Computed values

Task: estimate the DFT-PBEsol result for MnFeNi4 (space group Pmmm) (remark: doubtful: it relaxed to a cell whose proportions differ from the given one's by over 8%).
Answer: V/N 11 Å^3/atom

Q: What does DFT-PBEsol give for Sc2S2Se (space group Immm, no. 71) (-1% [001] uniaxial strain)?
A: The V/N is 22 Å^3/atom.

Experimentally, Zr3N4 (I-43d) has a volume of 10.94 Å³/atom (diffraction).
Task: estimate the MACE-MPA-0 (machine-learned potential) result for Zr3N4 (zirconium nitride) (space group C2/m, no. 12).
Answer: V/N 14 Å^3/atom

Q: What does DFT-r2SCAN give for Cr2ZrSiC4 (space group P3m1, no. 156)?
A: The V/N is 12 Å^3/atom.

Q: What does SevenNet-l3i5 (machine-learned potential) give for LaRu2Ga2B (lanthanum ruthenium gallium boride) (space group P4/mmm, no. 123)?
A: The V/N is 17 Å^3/atom.

Task: estimate the DFT-PBEsol result for Tl2Li2STeSe2 (space group P1, no. 1).
Answer: V/N 27 Å^3/atom

In the lab, NbLiO3 (R3c) shows a volume of 10.61 Å³/atom (293 K, diffraction).
Task: estimate the DFT-r2SCAN result for rhombohedral NbLiO3 (space group R3c, no. 161).
Answer: V/N 11 Å^3/atom

Q: What does DFT-r2SCAN give for Mo2IrSi3 (molybdenum iridium silicide) (space group P4/mmm, no. 123)?
A: The V/N is 14 Å^3/atom.

Task: estimate the rVV10 result for CdSnSe2 (space group P4/mmm).
Answer: V/N 26 Å^3/atom

Q: What does DFT-PBEsol give for MnRu2As (manganese ruthenium arsenide) (space group Fm-3m, no. 225)?
A: The V/N is 13 Å^3/atom.

As measured, HgTe (F-43m) has a volume of 34.01 Å³/atom (diffraction).
Q: What does PET-MAD-S 1.6 (machine-learned potential) give for coloradoite (HgTe)?
A: The V/N is 36 Å^3/atom.

Q: What does r2SCAN+rVV10 give for ZnCuAgGeTe4 (space group I-4, no. 82)?
A: The V/N is 28 Å^3/atom.

Q: What does N12 give for Sn5Ge4Si3 (space group Cm, no. 8)?
A: The V/N is 27 Å^3/atom.

Q: What does AM05 give for L10 PdPt?
A: The V/N is 15 Å^3/atom.

Q: What does SevenNet-l3i5 (machine-learned potential) give for TaAl2AsO8 (space group Cmmm, no. 65)?
A: The V/N is 10 Å^3/atom.

Task: estimate the SevenNet-0 (machine-learned potential) result for KY2F7 (potassium yttrium fluoride) (space group Cmmm, no. 65).
Answer: V/N 18 Å^3/atom

Q: What does DFT-PBEsol give for the Sr-Ca compound Sr2Ca (space group I4/mmm, no. 139)?
A: The V/N is 48 Å^3/atom.

Q: What does DFT-r2SCAN give for the Cr-Ru compound Cr2Ru (space group Fd-3m, no. 227)?
A: The V/N is 12 Å^3/atom.

In experiments on PdSe2 (Pbca), the volume is 21.20 Å³/atom (diffraction).
Task: estimate the vdW-DF2 result for 1T-PdSe2 (space group P-3m1, no. 164).
Answer: V/N 24 Å^3/atom

Q: What does MACE-MPA-0 (machine-learned potential) give for WSi3C4 (space group Amm2) (-3% biaxial strain in the (001) plane)?
A: The V/N is 11 Å^3/atom.

Q: What does DFT-HSE06 give for the Nb-Ni-Co compound Nb2Ni3Co (space group R-3m, no. 166)?
A: The V/N is 13 Å^3/atom.

Q: What does MS1 give for La3BiAs2 (lanthanum bismuth arsenide) (space group Immm, no. 71)?
A: The V/N is 32 Å^3/atom.

Task: estimate the DFT-r2SCAN result for the W-Mo compound WMo2 (space group Fmmm, no. 69).
Answer: V/N 16 Å^3/atom

Q: What does BEEF-vdW give for the Ta-Ni compound TaNi5 (space group P-62m, no. 189)?
A: The V/N is 12 Å^3/atom.